Computed values

DFT (LDA) predicts that Pb₂OF₂ in C2/m, No. 12 has a cell volume per atom of 18.5 Å^3/atom. In experiments on Pb2OF2 (P42/nmc), the volume is 19.02 Å³/atom (diffraction).